ZrTiO4 (space group R-3m) by LDA => enthalpy of formation -3.52 eV atom⁻¹; vs observed: ZrTiO4 (alloy, Pbcn): formation enthalpy = -2024 kJ/mol, or -3.496 eV/atom (298.15 K, oxide-melt solution calorimetry)
cubic GeZrO₃ (space group Pm-3m, #221) by r2SCAN => median photon energy of the optical transitions 4.754 eV
tetragonal CrRh₆Pt (space group P4/mmm, #123) by r2SCAN => K0 250 GPa
cubic LiMgCoPb (space group F-43m, #216) by PBEsol => lowest q = 0 optical phonon frequency ν_opt (minus sign if imaginary) 136.0 cm⁻¹
tetragonal MgSnBi₂ (space group P4/mmm, #123) by r2SCAN => density 8.239 g cm⁻³, mean nearest-neighbour distance 3.234 Å, a-axis length 4.098 Å, lattice constant c 6.734 Å, ⟨d⟩ from the Mg site to its 10 NNs 3.309 Å
Na2BeSnP2 (space group P3m1), on the lattice of Na2BeGeP2 by WC => computed min. direct gap 1.500 eV
Ba2Zn7Sn (space group P-4m2) by vdW-DF3-opt2 (remark: doubtful: it includes the strain energy of another functional's geometry) => enthalpy of formation -0.27 eV atom⁻¹
rhombohedral MnCoF₆ (space group R-3, #148) by HSE06 (remark: not the ground state; doubtful) => harmonic mean of the directional hole effective masses 6.884 m₀
rhombohedral Hf₂Ti₃Fe (space group R-3m, #166) by optPBE-vdW => electronic density of states near the Fermi level (within about 0.2 eV) 1.063 states/eV per atom
rhombohedral elemental sulfur (space group R-3, #148), P = 1 GPa by PET-OMAD-S+D3(BJ) (machine-learned potential) => lowest q = 0 optical phonon frequency ν_opt (minus sign if imaginary) 120.1 cm⁻¹
tetragonal lanthanum monobismuthide (LaBi) (space group P4/mmm, #123) by SCAN (remark: doubtful) => mean magnitude of the group velocity on the Fermi surface 3.737 10⁵ m/s
trigonal ScBi₃Sb₂Se₉ (space group P3m1, #156) by vdW-DF2 => cell volume per atom 31.2 Å³/atom
tetragonal CaCrO₂ (space group P4/mmm, #123) by TPSS (remark: not the ground state; doubtful) => spin polarization near the Fermi level 73.59 %
cubic titanium disulphide (space group Fd-3m, #227), shear strain of +1.12% between the [001] and [110] directions by r2SCAN => strain energy per atom 0.287 meV per atom, shear stress σs 0.455 GPa
trigonal NbW₃Se₅Te₃ (space group P3m1, #156) by r2SCAN+rVV10 => cell volume per atom 22.8 Å³/atom
rhombohedral SnSi₅C₆ (space group R3, #146), -3% [0001] uniaxial strain, lateral dimensions fixed by r2SCAN+rVV10 (remark: doubtful) => electron effective mass 0.37 m₀